{"formula": "MnFeSe2F2", "sg": "Pm", "xc": "r²SCAN-L", "remark": "doubtful: it includes the strain energy of another functional's geometry", "formation energy from the elements [eV atom⁻¹]": -1.2}
{"formula": "KSnAs", "sg": "#186", "case": "-1% isotropic strain within the (10-10) plane", "observed": "unstrained KSnAs (P63mc): volume = 31.21 Å³/atom (diffraction)", "xc": "r2SCAN", "atomic volume [Å3/atom]": 31}
{"formula": "RbYbSe2", "sg": "#166", "case": "-1% isotropic strain within the (0001) plane", "xc": "r2SCAN", "remark": "4f levels left out", "E(ε) − E(0) [meV per atom]": 1.695, "average in-plane stress (tensile positive) [GPa]": -0.924}
{"formula": "Ir3RhPt2", "sg": "#156", "xc": "rMS-RPBEl", "DOS near EF (about ±0.2 eV) [states/eV per atom]": 1.555}
{"formula": "ZnSnSb2", "sg": "#122", "xc": "LDA", "remark": "doubtful: it includes the strain energy of another functional's geometry", "formation energy from the elements [eV atom⁻¹]": 0.0}
{"formula": "PtNi2Al3", "sg": "#123", "xc": "r2SCAN", "DOS near EF (about ±0.4 eV) [states/eV per atom]": 0.387}
{"formula": "TiFe2Al", "sg": "#123", "xc": "PBEsol", "DOS near EF (about ±0.2 eV) [states/eV per atom]": 0.967, "mean Fermi velocity ⟨vF⟩ [10⁵ m/s]": 2.359, "electron spin polarization in an energy window around EF [%]": -55.55, "largest single-site spin moment (m_max) [μB]": 0.445, "magnetocrystalline anisotropy K per atom (K > 0 for an easy axis) [meV per atom]": 0.013, "uniaxial magnetocrystalline anisotropy constant Ku (positive for easy axis) [MJ/m³]": 0.177}
{"formula": "Cd6S2SeTe3", "sg": "P3m1", "xc": "PBEsol+D3", "remark": "doubtful: it includes the strain energy of another functional's geometry", "formation energy from the elements [eV atom⁻¹]": -0.4}
{"formula": "K3TaSeTe3", "sg": "#160", "case": "ε_[0001] = -0.5%, uniaxial", "xc": "HSE06", "calculated bandgap energy [eV]": 2.1}
{"formula": "C6H6In2F2S4", "sg": "#2", "case": "at a pressure of 1 GPa", "xc": "HSE06+D3", "calculated minimum direct band gap [eV]": 4.283}
{"formula": "Ba2SnIn", "sg": "Cm", "case": "-3% uniaxial strain along [100]", "xc": "LDA", "DOS near EF (about ±0.2 eV) [states/eV per atom]": 0.709, "mean Fermi velocity ⟨vF⟩ [10⁵ m/s]": 3.478}
{"formula": "Pb2Cd4Se3Te3", "sg": "#8", "xc": "HSE06", "calculated minimum direct band gap [eV]": 1.676, "hole effective mass (harmonic mean over directions) [m_e]": 0.683}
{"formula": "ScInSe2", "sg": "#166", "xc": "SevenNet-0 (machine-learned potential)", "atomic volume [Å3/atom]": 26}
{"formula": "SrAg2Al2", "sg": "#129", "xc": "r²SCAN+rVV10+SOC", "remark": "doubtful", "DOS near EF (about ±0.2 eV) [states/eV per atom]": 0.480}
{"formula": "Heusler ZrRh2Sn", "sg": "#225", "xc": "r2SCAN", "calculated bandgap energy [eV]": 0.0}
{"formula": "Sc2Rh4SnGe", "sg": "#129", "xc": "PET-OMat-S (machine-learned potential)", "formation energy from the elements [eV atom⁻¹]": -0.9}
{"formula": "Be2CuGaTe4", "sg": "#121", "xc": "SevenNet-l3i5 (machine-learned potential)", "lowest zone-centre optic mode frequency (negative when imaginary) [cm⁻¹]": 65.05}
{"formula": "HfIrCuIn", "sg": "#216", "xc": "PET-OMat-S (machine-learned potential)", "atomic volume [Å3/atom]": 17}
{"formula": "Y2AuPd3", "sg": "#99", "case": "ε_[100] = +1.5%, uniaxial", "xc": "r2SCAN", "unit-cell parameter c [angstrom]": 8.938, "ρ_calc [g/cm³]": 9.796, "mean nearest-neighbour distance [angstrom]": 2.940, "minimum distance from Au to its nearest neighbors [angstrom]": 2.963, "longest Au–neighbour distance in the first coordination sphere [angstrom]": 3.009, "mean lateral strain ε_lat [%]": -0.567}
{"formula": "CaLaAuSSe2", "sg": "#63", "case": "at a pressure of 6 GPa", "xc": "PBEsol", "hole effective mass (harmonic mean over directions) [m_e]": 0.485}
{"formula": "FeCo4Zn5", "sg": "#123", "xc": "SevenNet-l3i5 (machine-learned potential)", "remark": "doubtful: it relaxed to a cell whose proportions differ from the given one's by over 8%", "atomic volume [Å3/atom]": 12}
{"formula": "L12 FePd3", "sg": "Pm-3m", "case": "-0.8% uniaxial strain along [110]", "observed": "unstrained FePd3 (Cu3Au type, Pm-3m): ordered moment = 3.1 μB (for Fe, atomically ordered, neutron diffraction)", "xc": "HISS", "remark": "doubtful: the run may have ended in a false, metastable or unconverged electronic or spin state", "DOS near EF (about ±0.2 eV) [states/eV per atom]": 0.309, "electron spin polarization in an energy window around EF [%]": -54.38, "largest single-site spin moment (m_max) [μB]": 3.928, "E(ε) − E(0) [meV per atom]": 0.401}
{"formula": "Ga2SeTe2", "sg": "#44", "case": "ε_[100] = +2.25%, uniaxial", "xc": "PET-OMAD-S+D3(BJ) (machine-learned potential)", "atomic volume [Å3/atom]": 27}
{"formula": "Ga7P2As4Sb", "sg": "#160", "xc": "PET-OMAD-S (machine-learned potential)", "lowest zone-centre optic mode frequency (negative when imaginary) [cm⁻¹]": 31.38}